According to HSE, delafossite CuNbN<sub>2</sub> has a calculated bandgap of 1.16 eV. In the lab, it shows an optical gap of 1.3 eV (optical absorption onset).

According to HSE, SrCu<sub>2</sub>As<sub>4</sub> in Fddd, #70 has a calculated bandgap of 0.00 eV.

At the r2SCAN+rVV10 level, K2TaO3F in I4mm shows a calculated bandgap of 2.86 eV.

At the HSE level, sodium hydrosulfide in Ama2, #40 shows a calculated bandgap of 4.32 eV.